1. AuCuBi$_{2}$O$_{2}$S$_{2}$ (#115): SG4 theoretical band gap 0.21 eV
2. RbLiZnTe$_{2}$ (#119), fixed KLiZnTe$_{2}$ cell: EV93 (remark: doubtful) harmonic mean of the directional hole effective masses 0.636 m_0
3. CCl$_{2}$F$_{3}$I (#64): SevenNet-l3i5+D3(BJ) (machine-learned potential) (remark: doubtful: it relaxed to a cell whose proportions differ from the given one's by over 8%) V/N 20.8 Å³ per atom
4. FePd4Au (Pmmm), spins up-down-up-down: HSE theoretical band gap 0.00 eV
5. Hf$_{4}$SnS$_{5}$Se$_{5}$ (#156): SevenNet-0+D3(BJ) (machine-learned potential) bulk modulus K 39 GPa
6. HfS$_{3}$ (#63), (010) biaxial strain, ε = +1%: HSE06+D3 theoretical E$_{g}$ (direct) 1.849 eV, elastic strain energy 1.795 meV atom⁻¹, average in-plane stress (tensile positive) 1.490 GPa [experimental value: HfS3 (monoclinic ZrSe3-type, P21/m): smallest direct gap 2.3 eV (nanostructure, UV-vis-NIR absorption)]
7. Bi$_{12}$HfO$_{20}$ (#197): r²SCAN+rVV10 theoretical band gap 2.76 eV
8. HfIrSn (F-43m): RPA@r²SCAN ΔE relative to P$\bar{6}$2m 24.37 meV atom⁻¹
9. BaAgPS$_{4}$ (#82): BLYP (remark: doubtful) average electron effective mass 3.54 m_0
10. GeTa4C4Sn (I-4): GGA-PBEsol electronic density of states near the Fermi level (within about 0.2 eV) 0.559 states/eV per atom
11. Nb2WSi3C6 (P3m1): PET-OMAD-S (machine-learned potential) wavenumber of the lowest-lying optical phonon at the Brillouin zone centre (negative if imaginary) 23.37 1/cm
12. Ag$_{6}$Si$_{2}$O$_{7}$ (#13), -1.5% axial strain in the [010] direction: r²SCAN0 theoretical band gap 2.42 eV